{"formula": "rhombohedral Cs2CdSeSO6", "sg": "R-3m", "case": "R-3m order with 100% unlike pairs", "xc": "MACE-MPA-0+D3(BJ) (machine-learned potential)", "volume [Å³/atom]": 19}
{"formula": "tetragonal NbAs", "sg": "I4_1md", "observed": "bulk modulus = 180 GPa (tetragonal, high-pressure XRD)", "xc": "MACE-MPA-0 (machine-learned potential)", "B0 [GPa]": 177}
{"formula": "CoNi3Si8", "sg": "Pmmm", "case": "+2% biaxial strain in the (001) plane", "xc": "PBE", "density of electronic states g(E) within roughly 0.4 eV on either side of the Fermi level [states/eV per atom]": 0.232, "strain energy per atom [meV per atom]": 8.761, "⟨σ∥⟩ (tension positive) [GPa]": 5.269}
{"formula": "rhombohedral GdTlSeTe", "sg": "R3m", "xc": "r2SCAN", "remark": "doubtful: it includes the strain energy of another functional's geometry", "ΔHf [eV per atom]": -1.4}
{"formula": "HfSe2", "case": "sheet, on the lattice of HfS2", "xc": "PET-OMAD-S (machine-learned potential)", "lowest zone-centre optic mode frequency (negative when imaginary) [cm^-1]": 93.30}
{"formula": "orthorhombic CoTiCu2", "sg": "Pmmm", "xc": "PBEsol", "ΔHf [eV per atom]": 0.0}
{"formula": "tetragonal HfO2", "case": "+1.6% uniaxial strain along [100]", "xc": "vdW-DF2", "strain energy per atom [meV per atom]": 1.559, "uniaxial normal stress (compression negative) [GPa]": 2.860}
{"formula": "MgHf2O5", "sg": "Cmcm", "case": "at 2.5 GPa", "xc": "HSE06@PBE", "computed lowest direct band-gap energy E_dir [eV]": 6.605}
{"formula": "BaSrMn2O6", "sg": "P-6m2", "case": "+1.2% uniaxial strain along [1-100]", "xc": "r2SCAN", "remark": "not the ground state", "largest atomic spin magnetic moment [μB]": 2.807, "strain energy per atom [meV per atom]": 0.699, "uniaxial normal stress (compression negative) [GPa]": 1.661}
{"formula": "Sc2SeTe2", "sg": "R3m", "xc": "LDA", "c13 [GPa]": 18.28, "c33 [GPa]": 55.47, "c44 [GPa]": 16.09, "VRH Poisson's ratio": 0.250}
{"formula": "trigonal ordered Hg0.25Zn0.75S0.5Te0.5", "sg": "P3m1", "case": "-2% biaxial strain in the (0001) plane", "xc": "Stillinger-Weber (force field)", "volume [Å³/atom]": 25}
{"formula": "CdSnO2", "sg": "P4/nmm", "xc": "PBE", "density of electronic states g(E) within roughly 0.2 eV on either side of the Fermi level [states/eV per atom]": 0.179}
{"formula": "orthorhombic GeSiCSn", "sg": "Pmm2", "xc": "PBEsol", "length of lattice vector a [Å]": 3.237, "cell length b [Å]": 3.970, "cell length c [Å]": 5.552, "density [g/cm3]": 5.385, "mean nearest-neighbour (NN) spacing [Å]": 2.114}
{"formula": "ordered HfNI0.5Br0.5", "case": "sheet", "xc": "HSE06@PBE", "remark": "doubtful", "electron affinity χ [eV]": 3.9}
{"formula": "orthorhombic IrC", "sg": "Pnma", "xc": "r2SCAN", "density [g/cm3]": 14.76, "mean nearest-neighbour (NN) spacing [Å]": 1.974, "length of lattice vector a [Å]": 5.517, "cell length b [Å]": 3.156, "cell length c [Å]": 5.279, "average C-site bond length (8 nearest neighbors) [Å]": 2.435}
{"formula": "monoclinic BiMn2VO7", "sg": "Cm", "case": "+2% biaxial strain in the (001) plane", "xc": "PBE0", "computed band gap Eg [eV]": 2.5}